{"compound": "ScGe2TaO6", "space_group": "Amm2", "method": "TPSS", "m_h* (harmonic average over directions) [m₀]": 0.812}
{"compound": "MnSSe", "space_group": "P2/m", "method": "rev-vdW-DF2", "density of electronic states g(E) within roughly 0.2 eV on either side of the Fermi level [states/eV per atom]": 0.543, "spin polarization near E_F [%]": -26.47, "largest on-site spin moment [Bohr magnetons]": 2.737}
{"compound": "GaAlN2", "space_group": "P3m1", "system": "under biaxial strain of +1% in the (0001) plane, other dimensions fixed", "method": "DFT-PBEsol", "calculated minimum vertical band gap [eV]": 2.728}
{"compound": "LiCuGa2S4", "space_group": "Ama2", "method": "PBE+D3(BJ)", "calculated energy gap [eV]": 0.6}
{"compound": "Pt4AlTlP3I3", "space_group": "P3m1", "system": "-4.5% uniaxial strain along [0001]", "method": "DFT-PBE", "remark": "doubtful: it relaxed to a cell whose proportions differ from the given one's by over 8%", "strain energy [meV/atom]": 1.707, "uniaxial stress (tension positive) [GPa]": -0.733}
{"compound": "WMo", "space_group": "Cmm2", "method": "EAM (force field)", "mean atomic volume [Å^3/atom]": 16}
{"compound": "BaSrO4", "space_group": "I422", "method": "DFT-PBEsol", "calculated minimum vertical band gap [eV]": 2.486}
{"compound": "cubic perovskite TlNiF3", "space_group": "Pm-3m", "method": "RPBE", "mean atomic volume [Å^3/atom]": 15}
{"compound": "KLaHf2O6", "space_group": "P4/mmm", "method": "DFT-PBEsol", "elastic stiffness c33 [GPa]": 380.7, "elastic stiffness c44 [GPa]": 76.67, "isotropic Poisson ratio (VRH)": 0.270, "polycrystalline longitudinal elastic wave velocity v_l [km s⁻¹]": 6.332, "transverse acoustic velocity v_T in polycrystalline form [km s⁻¹]": 3.555, "Debye temperature (elastic) [K]": 493.7}
{"compound": "Mg2Mn3AlSe8", "space_group": "R-3m", "system": "-1% (11-20) biaxial strain", "method": "DFT-PBEsol", "density of electronic states g(E) within roughly 0.4 eV on either side of the Fermi level [states/eV per atom]": 0.410, "spin polarization near E_F [%]": 44.48, "largest on-site spin moment [Bohr magnetons]": 3.691, "strain energy [meV/atom]": 1.405, "average in-plane stress (tensile positive) [GPa]": -0.979}
{"compound": "Cu2InAlO4", "space_group": "C2/m", "method": "MACE-MPA-0+D3(BJ) (machine-learned potential)", "mean atomic volume [Å^3/atom]": 12}
{"compound": "Fe2CoNi", "space_group": "P4/mmm", "system": "+1% (001) biaxial strain", "method": "DFT-PBE", "net spin moment [μB/atom]": 2.0}
{"compound": "α-tin monosulfide", "space_group": "Pnma", "method": "rVV10", "Voigt–Reuss–Hill shear modulus [GPa]": 17.85, "modulus of elasticity (Hill average) [GPa]": 45.01, "isotropic Poisson ratio (VRH)": 0.261, "experimental value": "shear modulus 23.11 GPa (polycrystal, 97% dense, ultrasonic speeds), Young's modulus 39.6 GPa (ultrasonic pulse echo), Poisson's ratio 0.251 (polycrystal, 97% dense, ultrasonic longitudinal and transverse speeds)"}
{"compound": "Al3InAs4", "space_group": "P-43m", "system": "uniaxially strained by +1% along [110], zero transverse strain", "method": "PBE+D3", "strain energy [meV/atom]": 0.836, "uniaxial stress (tension positive) [GPa]": 1.179}
{"compound": "InAl3P2As2", "space_group": "Pmm2", "system": "uniaxially strained by +1.6% along [100], zero transverse strain", "method": "DFT (r2SCAN)", "⟨d_NN⟩ [Å]": 2.440, "shortest bond length from As to its first coordination sphere [Å]": 2.451, "longest As–X distance (X = first-shell neighbor) [Å]": 2.611}
{"compound": "Zn3Se2Te", "space_group": "P-3m1", "method": "DFT (r2SCAN)", "density of electronic states g(E) within roughly 0.2 eV on either side of the Fermi level [states/eV per atom]": 0.196}
{"compound": "B4NSb3", "space_group": "Pmm2", "method": "DFT-PBE", "crystal density [g/cc]": 5.872, "⟨d_NN⟩ [Å]": 1.934, "unit-cell edge length a [Å]": 3.524, "length of lattice vector b [Å]": 7.048, "unit-cell parameter c [Å]": 4.810, "average nearest-neighbor distance at the 4-coordinate Sb site [Å]": 2.278}
{"compound": "GaAl2P2As", "space_group": "Imm2", "system": "[001]–[100] shear strain: +3%", "method": "GFN1-xTB (tight binding)", "strain energy [meV/atom]": 2.847, "shear component of the stress tensor [GPa]": 1.393}
{"compound": "MnSe", "space_group": "I-4m2", "system": "-3.6% biaxial strain in the (110) plane", "method": "WC", "calculated energy gap [eV]": 0.9, "experimental value": "unstrained MnSe (NaCl type, Fm-3m): band gap 2.5 eV"}
{"compound": "MoWS4", "space_group": "P-6m2", "system": "+1% (0001) biaxial strain", "method": "GFN1-xTB (tight binding)", "remark": "doubtful: it relaxed to a cell whose proportions differ from the given one's by over 8%", "mean atomic volume [Å^3/atom]": 18}
{"compound": "Co2Al", "space_group": "P-3m1", "method": "DFT (r2SCAN)", "crystal density [g/cc]": 7.002, "⟨d_NN⟩ [Å]": 2.435, "unit-cell edge length a [Å]": 4.016, "unit-cell parameter c [Å]": 4.918, "average nearest-neighbor distance at the 14-coordinate Co site [Å]": 2.622}
{"compound": "ScCu2InO4", "space_group": "P-3m1", "method": "DFT-PBEsol", "minimum optical phonon frequency ω_min at the Γ point (imaginary modes negative) [cm^-1]": 44.58}
{"compound": "PZT 50/50", "space_group": "Pmm2", "method": "DFT-PBE", "calculated energy gap [eV]": 2.3}
{"compound": "omega-Zr", "space_group": "P6/mmm", "method": "CHGNet 0.3.0 (machine-learned potential)", "bulk modulus [GPa]": 96, "experimental value": "bulk modulus 104 GPa (ultrasonic interferometry at 6.9-10.9 GPa)"}